First-principles data

Calculations on Bi_{Ge} (site 3 of 3) in Ge3Si3N8 in No. 6 (1 out of 6) with revPBE+D3(BJ) yield a calculated maximum bandgap in the neighbourhood of the Fermi energy of 0.990 eV and a calculated energy gap between occupied and unoccupied states of 0.064 eV.
When bulk PbSe (halite, Fm-3m) is measured, the band gap is 0.26 eV (298 K). Calculations on a (001)-oriented surface of rock salt lead selenide (6.2-Å-thick slab) with r2SCAN meta-GGA yield a calculated energy band gap of 1.69 eV.
As measured, bulk HfSe2 (1T, P-3m1) has a smallest direct gap of 2.02 eV (reflectivity). With DFT-LDA, we obtain for a sheet of 1T-HfSe2 in P-3m1 (2 layers) a calculated Eg^dir of 1.370 eV.
With PBE+D3(BJ), we obtain for a sheet of α-AgF2 in Pbca (2 layers) a DOS near EF (about ±0.2 eV) of 0.542 states/eV per atom.
With RPBE, we obtain for a (111)-oriented surface of YSn3 in No. 221 (5.3-Å-thick slab) (remark: doubtful: it includes the strain energy of another functional's geometry) a surface energy γ of 0.34 J m⁻².
Calculations on a (010)-oriented surface of Zr6CN5 in No. 65 (6.9-Å-thick slab) with DFT (PBEsol) yield a DOS near EF (about ±0.2 eV) of 0.253 states/eV per atom.
With DFT (PBE), we obtain for the (010) surface of CoCuSi2 in Pmn21 (10.4 Å film) a work function Φ of 4.70 eV.
With DFT (PBE), we obtain for a (0001)-oriented surface of AlP (aluminum phosphide) in No. 166 (19.7-Å-thick slab) a work function Φ of 4.58 eV.